sphalerite-type cadmium telluride, at 4 GPa by PBEsol -> average volume per atom 31.6 Å^3/atom; vs measured: CdTe (F-43m) at ambient pressure: volume = 34.01 Å³/atom (diffraction)
BST50 (space group Cm) by MACE-MPA-0 (machine-learned potential) -> average volume per atom 12.9 Å^3/atom